Computed values

Crystal, Space group, System, experiment, Method, Mean atomic volume [Å^3/atom]
monoclinic InAlSb2, Cm, -1.5% biaxial strain in the (010) plane, -, PBEsol, 31
hexagonal CdTe, -, -, CdTe (F-43m): volume = 34.01 Å³/atom (diffraction), PBE, 36
hexagonal Al2NI, P-6m2, -, -, vdW-DF, 23
orthorhombic HfWSi4, Amm2, -, -, PBE, 15
CuPt-ordered InGaAs2, R3m, -, -, MACE-MPA-0 (machine-learned potential), 27
TiMoRu6, P-6m2, -1.6% biaxial strain in the (11-20) plane, -, PET-MAD-S 1.6 (machine-learned potential), 14
TaWN2, P-3m1, -, -, PBE, 11
tetragonal AlPS4, P-42c, +3% biaxial strain in the (001) plane, unstrained AlPS4 (P222): volume = 23.99 Å³/atom (diffraction), LDA, 23
In2SeS, P-6m2, -, -, PBE+D3(BJ), 28
monoclinic CsCrP2Se7, C2, +0.5% uniaxial strain along [100], -, MACE-MPA-0 (machine-learned potential), 31
tetragonal SnSi3, P-4m2, +1.5% uniaxial strain along [110], -, GFN1-xTB (tight binding), 24
orthorhombic Mg3Cd2Zn3Se8, Cmm2, -, -, r2SCAN, 25
trigonal Hg2Zn2S3Se, P3m1, -, -, PBE, 24
tetragonal ScSi2NbO8, I-4m2, -1.2% biaxial strain in the (110) plane, -, LAK, 10
orthorhombic KScSn2O6, Amm2, -, -, PBE, 14
monoclinic LiLa3MnO7, P21/m, -, -, PBE+U, 13